Simulation summary

[PBEsol] NiCu2 in P-62m: enthalpy of formation = 0.07 eV per atom
[r2SCAN] Ca3SiF2 in Cmcm: V/N = 21.4 Å³ per atom
[PET-OMat-S (machine-learned potential)] ordered Mg0.5Zn0.5O in P3m1: V/N = 12.3 Å³ per atom
[PBEsol] Cs2BrIF2 in I4mm: V/N = 31.7 Å³ per atom
[rVV10] Sb4Se3 in Pnma (remark: without LO-TO splitting): maximum zone-center phonon frequency (no LO-TO splitting) = 194 cm⁻¹
[PET-MAD-S 1.6 (machine-learned potential)] W5Ru3 in P-4m2: V/N = 15.1 Å³ per atom
[HSE12] HfWCu in P4/nmm: calculated band-gap energy = 0.00 eV
[HSE06] beta′-MoO3 in P2_1/c: calculated band-gap energy = 2.83 eV [measured: MoO3 (orthorhombic alpha-MoO3, Pnma): band gap = 3.2 eV]
[LDA] ordered Zn0.5Hg0.5S0.5Se0.5 in Cc: enthalpy of formation = -0.50 eV per atom
[LDA+U] CoNiTe2O2 in P4mm: magnetic moment = 0.62 μB/atom
[HSE06] CaZn3SSe3 in P3m1: calculated band-gap energy = 2.47 eV
[PET-OMat-S+D3(BJ) (machine-learned potential)] Cs2AgAuTe2 in P-6m2: lowest zone-center optical phonon frequency (negative if imaginary) = 31.91 cm⁻¹
[PBEsol] Sr2Al3Zn in R-3m (remark: without LO-TO splitting): maximum zone-center phonon frequency (no LO-TO splitting) = 283 cm⁻¹
[LDA] Bi2S2Se in R-3m: calculated smallest valence-to-conduction band gap at the same k-point = 0.793 eV
[LDA] NaAgLiRhH6 in P3m1 (remark: doubtful: the cell and its end members may not have kept one structure): mixing energy relative to Na2LiRhH6 and Ag2LiRhH6 in the P-3m1 structure = 9.038 meV per atom
[RPA@r²SCAN] LaRu in Pm-3m: enthalpy of formation = 0.07 eV per atom